## trigonal ordered Sn0.25Si0.25Ge0.5 (No. 156)
PBEsol results
unit cell dimension a: 4.123 Å
unit-cell edge length c: 20.25 Å
crystal density: 4.879 g/cc
⟨d_NN⟩: 2.486 Å

## orthorhombic O2Si (No. 56), biaxial ε_∥ = +3%, (100) plane
non-SCC DFTB (tight binding) results
cell volume per atom: 13.4 Å^3/atom
experimental value: unstrained O2Si (P3221): volume 12.54 Å³/atom (diffraction)

## trigonal FLi2 (No. 164)
PBEsol results
density of states within about 0.2 eV of the Fermi energy: 0.134 states/eV per atom
G_Hill: 19.57 GPa
VRH Young's modulus: 49.30 GPa
single-crystal elastic constant C11: 83.58 GPa
single-crystal elastic constant C12: 20.11 GPa
single-crystal elastic constant C13: -0.54 GPa

## trigonal S3SeTaW (No. 156), +1% biaxial strain parallel to (0001), zero out-of-plane strain
PBE+D3(BJ) results
density of states within about 0.2 eV of the Fermi energy: 0.410 states/eV per atom
E_strain: 2.960 meV/atom
⟨σ_∥⟩ (tension positive): 2.587 GPa

## orthorhombic AlCo2Rh (No. 71)
PET-OMat-S (machine-learned potential) results
cell volume per atom: 12.4 Å^3/atom

## VFe2BP (Cmcm)
PBE results
cell volume per atom: 10.6 Å^3/atom

## rhombohedral ordered Mg0.5Cd0.5Te (No. 160)
PBE results
formation energy from the elements: -0.67 eV/atom

## w-AlN, uniaxial [11-20] strain of -3%
r2SCAN results
remark: doubtful: it includes the strain energy of another functional's geometry
E_strain: 5.700 meV/atom

## rhombohedral CGe4Si4Sn (No. 160), pressurized to 4 GPa
r2SCAN results
density of states within about 0.2 eV of the Fermi energy: 0.116 states/eV per atom

## trigonal ordered In0.5Ga0.5As (No. 156)
PBE results
unit cell dimension a: 4.210 Å
unit-cell edge length c: 13.91 Å
crystal density: 5.202 g/cc
⟨d_NN⟩: 2.558 Å
shortest As–X distance (X in the first shell): 2.504 Å
largest As–ligand distance in the first coordination shell: 2.676 Å

## hexagonal GeO2 (No. 180), same cell size and shape as TiO2
PBEsol results
lowest zone-center optical phonon frequency (negative if imaginary): 83.51 1/cm
direction-averaged optical dielectric constant: 3.151
directionally averaged long-wavelength refractive index: 1.775
birefringence Δn (n_e − n_o): 0.019
experimental value: unstrained GeO2 (P42/mnm): electronic permittivity 4.1 (in the basal plane); unstrained GeO2 (hexagonal, P3121): size of the birefringence 0.04; unstrained GeO2 (quartz, P3121): refractive index 1.735

## monoclinic GeHfN4Sn2 (No. 8), uniaxial ε_[100] = +2.25%, ε_⊥ = 0
PBE results
hole conductivity effective mass (directional harmonic mean): 0.629 m_e
E_strain: 3.936 meV/atom
axial stress under uniaxial loading (tensile positive): 3.661 GPa